1. K2NiF4-type Ba$_2$PbO$_4$: QSGW minimum direct band gap (QSGW) 4.75 eV
2. Li$_2$TiN$_2$ (Pmma): QSGW minimum direct band gap (QSGW) 3.56 eV
3. AgCuGaAlTe$_4$ (I$\bar{4}$): QSGW minimum direct band gap (QSGW) 2.00 eV
4. RbTaTeO6 (Imma): QSGW minimum direct band gap (QSGW) 6.32 eV
5. La4Bi2MgO4 (Cmce): QSGW minimum direct band gap (QSGW) 1.14 eV
6. Y2Se3 (Immm): QSGW minimum direct band gap (QSGW) 3.64 eV
7. TeSe$_3$ (P3$_1$21): QSGW minimum direct band gap (QSGW) 1.65 eV
8. PbTiO$_4$ (Pca2$_1$): QSGW minimum direct band gap (QSGW) 3.45 eV
9. GaCl3 (P21/c): QSGW minimum direct band gap (QSGW) 8.15 eV
10. ZnGa$_2$Se$_2$S$_2$ (P$\bar{4}$2m): QSGW minimum direct band gap (QSGW) 3.39 eV
11. SnSe2 (Fd-3m): QSGW minimum direct band gap (QSGW) 1.61 eV [lab value: SnSe2 (P-3m1): smallest direct gap = 1.62 eV (optical measurement)]
12. Ca$_3$SnO (P6$_3$/mmc): QSGW minimum direct band gap (QSGW) 1.09 eV